Calculated properties

## W2Nb (Cmcm), -2.4% biaxial strain in the (100) plane
r²SCAN results
remark: without LO-TO splitting
highest zone-center phonon: 278 cm⁻¹

## MoCo3N4 (Pmn2_1)
r²SCAN results
density of states within about 0.4 eV of the Fermi level: 0.564 states/eV per atom

## ZnPt2ScLa (I-4m2), (001) biaxial strain, ε = -3%
HSEsol results
volume: 19.7 Å³ per atom

## anti-ThCr2Si2-type BiEr2O2
GGA-PBEsol results
volume: 19.9 Å³ per atom

## NiMn3Lu2Ge4 (C222)
HSE results
remark: doubtful
formation energy: -0.49 eV per atom

## HgRb4P2 (R-3m)
r²SCAN results
volume: 40.2 Å³ per atom

## AlMo2W (P4_2/mmc)
HSE results
calculated band gap: 0.00 eV

## Ti3W3Al2C4 (P-3m1)
HSE results
density of states within about 0.4 eV of the Fermi level: 0.318 states/eV per atom

## GeSi4C5 (I-4)
mBJ results
remark: doubtful
electron effective mass: 0.33 electron masses

## FeMnB2 (Amm2), (001) biaxial strain, ε = +4.5%
HSE results
density of states within about 0.2 eV of the Fermi level: 0.269 states/eV per atom
spin polarisation near the Fermi level: -10.42 %
largest spin moment on one atom: 3.270 μB
energy relative to the unstrained cell: 43.92 meV/atom
mean in-plane stress, positive in tension: 16.28 GPa

## Ga5N3As2 (R3m), lattice fixed to that of Ga5N3P2
r²SCAN results
calculated band gap: 0.00 eV

## LaLiSTe (P3m1)
MACE-MPA-0 (machine-learned potential) results
lowest optical phonon at the zone centre (negative if imaginary): 75.61 cm⁻¹

## Cu2Cs2Cl2IBr (Amm2)
GGA-PBEsol results
volume: 30.5 Å³ per atom

## ZnCd2MgTe4 (Pmm2)
r²SCAN results
lattice constant a: 4.533 Å
lattice constant b: 9.100 Å
lattice constant c: 6.423 Å
density: 5.170 g/cm³
mean distance to the nearest neighbour: 2.735 Å

## InY2Se (R-3m)
r²SCAN results
density: 5.790 g/cm³
mean distance to the nearest neighbour: 2.951 Å
lattice constant a: 3.982 Å
lattice constant c: 23.28 Å
mean distance from the Y site to its 3 nearest neighbours: 2.890 Å

## Al2RbKSe4 (Pm), lattice fixed to that of KRbAl2S4
evGW0@r2SCAN results
calculated band gap: 4.69 eV

## zinc-blende HgSe, ε_[111] = -0.5%, uniaxial
DFT-LDA results
energy relative to the unstrained cell: 0.129 meV/atom
uniaxial stress, positive in tension: -0.296 GPa

## SnCa4P (P4/mmm)
r²SCAN results
lattice constant a: 5.074 Å
lattice constant c: 7.192 Å
density: 2.780 g/cm³
mean distance to the nearest neighbour: 3.071 Å
mean distance from Sn to its 8 nearest neighbours: 3.170 Å

## BiLu2AsO8 (C2)
r²SCAN results
density: 8.734 g/cm³
mean distance to the nearest neighbour: 1.922 Å
lattice constant a: 7.202 Å
lattice constant b: 11.04 Å
lattice constant c: 5.061 Å
β of the conventional cell: 133.9 °

## Sn4AgCo (P4/mmm), lattice fixed to that of CoCuSn4
mBEEF results
density of states within about 0.2 eV of the Fermi level: 0.383 states/eV per atom

## Cu4Zn2SiGeS8 (Pm), on the lattice of Cu4Cd2SiGeS8
BEEF-vdW results
calculated band gap: 0.71 eV

## ZnCsRbO2 (I4mm)
GW (G0W0@HSE06) results
calculated smallest direct gap: 4.374 eV

## K2AuF (R-3m), on the lattice of Rb2AuF
r²SCAN results
mean distance to the nearest neighbour: 3.019 Å
mean distance from the K site to its 3 nearest neighbours: 2.900 Å

## WAs2 (P-6m2)
SCAN results
volume: 18.7 Å³ per atom

## Ca2SnBi (P4/mmm)
PET-OMat-S (machine-learned potential) results
volume: 29.8 Å³ per atom

## CdMgSr4P2As2 (Pm)
r²SCAN results
hole mass (harmonic mean over directions): 0.361 m_e

## BeZn4S3Te2 (R3m), -2% biaxial strain in the (10-10) plane
HSE results
volume: 21.9 Å³ per atom

## InIr2Y2 (Immm), (100) biaxial strain, ε = +1.5%
GGA-PBEsol results
lowest optical phonon at the zone centre (negative if imaginary): 81.24 cm⁻¹

## Mo2W2S7Se (P3m1), (0001) biaxial strain, ε = +1.5%
PET-OMAD-S+D3(BJ) (machine-learned potential) results
lowest optical phonon at the zone centre (negative if imaginary): 22.28 cm⁻¹

## PtCoF6 (R-3), external pressure of 3 GPa
PBEsol+DMFT results
calculated band gap: 2.47 eV

## RbCs2P (Fm-3m)
vdW-DF3-opt1 results
formation energy: -0.24 eV per atom

## InBr (Cmcm)
SevenNet-l3i5 (machine-learned potential) results
volume: 34.4 Å³ per atom
lab value: volume = 32.67 Å³/atom (diffraction)